Calculated properties

With GGA-PBEsol, we obtain for Al6Sb5As [P-62m] a DOS near E_F (about ±0.4 eV) of 0.376 states/eV per atom, an ω_max(Γ) of the simulation cell of 293.4 cm-1 and a formation energy referenced to the P63/mmc phases of AlAs and AlSb of 7.533 meV per atom.
With HSE, we obtain for a (1 1 0)-oriented surface of Ni2CoB [Cmcm] (d_slab = 10.3 Å) (remark: doubtful: it includes the strain energy of another functional's geometry) a surface energy σ of 2.43 J/m^2.
With r²SCAN, we obtain for iron monoboride [Pnma] a magnetic moment per atom of 0.89 μB per atom. Experiment gives it a saturation moment per atom of 0.56 μB (FeB type, bulk magnetic measurements).
Calculations on the neutral titanium vacancy (11-fold site) in AlTi2 [P6_3/mmc] (aluminum-rich, 36 atoms/cell) with MACE-MPA-0 (machine-learned potential) yield an E_form of 1.15 eV.
Calculations on a sheet of BiTeSe4 [P-1] (3 layers) with LDA yield a DOS near E_F (about ±0.2 eV) of 0.584 states/eV per atom.
With GGA-PBEsol, we obtain for Y4Sb3Te [Cmmm] a V/N of 28.5 Å3/atom.
With HSE, we obtain for a (0 1 0)-oriented surface of Zn4HgS4Se [Imm2] (d_slab = 7.8 Å) a theoretical energy gap of 2.44 eV.
Calculations on ZnHgCdS3 [P2_1] with r²SCAN yield a direction-averaged hole mass m_h (harmonic mean) of 0.337 mₑ.
With LDA, we obtain for a sheet of Zr3S5Te [P31m] (3 layers) a conduction band minimum below the vacuum level of 5.44 eV.
Calculations on the (110) surface of La8Ag2Al [C2/m] (9.8 Å film) with HSE yield an E_vac − E_F of 2.68 eV.
With r²SCAN, we obtain for B2 GaRh [Pm-3m] an enthalpy of formation of -0.73 eV atom⁻¹. When it is measured, the formation enthalpy is -146.4 kJ/mol, or -0.7587 eV/atom (powder, high-temperature direct synthesis calorimetry).
With optB88-vdW, we obtain for the neutral indium vacancy in AlIn2Hf9 [P4/mmm] (24 atoms/cell) a DOS near E_F (about ±0.4 eV) of 0.914 states/eV per atom.
Calculations on AlInSe5 [Cc] with HSE06+D3 yield a ρ_calc of 4.664 g/cm³, a mean nearest-neighbor separation of 2.416 Å, a cell length a of 3.961 Å, a b lattice parameter of 15.40 Å, a lattice parameter c of 12.54 Å and a conventional unit-cell parameter β of 92.73 °.
With r2SCAN+D4, we obtain for a (11-20)-oriented surface of Ba2Li2PSb [P-6m2] (d_slab = 4.7 Å) (remark: doubtful: it includes the strain energy of another functional's geometry) a surface energy σ of 0.59 J/m^2.
With HSE, we obtain for a neutral H interstitial in YInSe2 [R-3m] (28-atom cell) a theoretical largest energy gap near the Fermi level of 1.180 eV and a theoretical ε(lowest unoccupied) − ε(highest occupied) of 0.000 eV.
With MACE-MPA-0 (machine-learned potential), we obtain for SnCo3Nb2 [P6_3/mmc] a V/N of 14.5 Å3/atom.
With r2SCAN+SOC, we obtain for Sb substituting for Te in Be3ZnTe4 [P-43m] (1 in 32) (remark: doubtful: it includes the strain energy of another functional's geometry) a substitution energy of 1.72 eV.
With r²SCAN, we obtain for bismuth oxyselenide [I4/mmm] a theoretical largest energy gap near the Fermi level of 0.838 eV and a theoretical ε(lowest unoccupied) − ε(highest occupied) of 0.838 eV.
Calculations on the (100) surface of SrMg2SnSi [I4mm] (4.6 Å film) with LDA yield a DOS near E_F (about ±0.2 eV) of 0.317 states/eV per atom.
Calculations on zinc-site niobium in stannite ZnCu2SiTe4 (1-in-4 replacement) with r²SCAN yield a substitution energy of 1.95 eV.
With r2SCAN+SOC, we obtain for bismuth-site lead in BiIn4Te2 [I4_1/amd] (1-in-4 replacement) (remark: doubtful: it includes the strain energy of another functional's geometry) a substitution energy of 0.12 eV.
With r2SCAN+rVV10, we obtain for a (1 0 0)-oriented surface of CoZrSi [P4/nmm] (d_slab = 16.7 Å) an E_vac − E_F of 3.99 eV.
With HSE, we obtain for tellurium-site bromine in Cd5S3Te2 [Cm] (1-in-6 replacement) (remark: doubtful: it includes the strain energy of another functional's geometry) a substitution energy of 0.53 eV.
Calculations on a (11-20)-oriented surface of AlInAsSb [P3m1] (d_slab = 10.8 Å) with HLE16 yield a theoretical energy gap of 1.26 eV.
Calculations on a sheet of Nb2Sn3S7Se3 [Cm] (2 layers) with SG4 yield an ionisation energy of 5.43 eV.
With GGA-PBEsol, we obtain for cobalt-site aluminum in CoSc [Pm-3m] (1-in-16 replacement) (remark: doubtful: the moment doesn't fit the electron count, so bands are partly filled on this k-mesh) a total magnetic moment per cell of 2.488 μB and a highest spin moment of any atom of 0.493 μB.
With MACE-MPA-0+D3(BJ) (machine-learned potential), we obtain for a (0 1 0)-oriented surface of InNa5O4 [Pmmn] (d_slab = 15.2 Å) a surface energy σ of 0.92 J/m^2.
With PET-OMat-S (machine-learned potential), we obtain for tantalum-site molybdenum in Al4Co2TaTi [Pmm2] (1-in-4 replacement) a substitution energy of -0.17 eV.
With r²SCAN, we obtain for In3AgRh2Y3 [P-62m] a cell length a of 7.670 Å and a lattice parameter c of 3.841 Å.
Calculations on a 2D sheet of YHBrI [P6_3mc] (3-layer-thick film) with optB88-vdW (remark: doubtful) yield a conduction band minimum below the vacuum level of 2.82 eV.
With HSE03, we obtain for a neutral Mg vacancy in MgScAu2 [P63/mmc] (32-atom cell) a DOS near E_F (about ±0.4 eV) of 0.487 states/eV per atom.
Calculations on a (1 0 0)-oriented surface of NiMgSi [P4/nmm] (d_slab = 9.6 Å) with r²SCAN yield a surface energy σ of 1.34 J/m^2.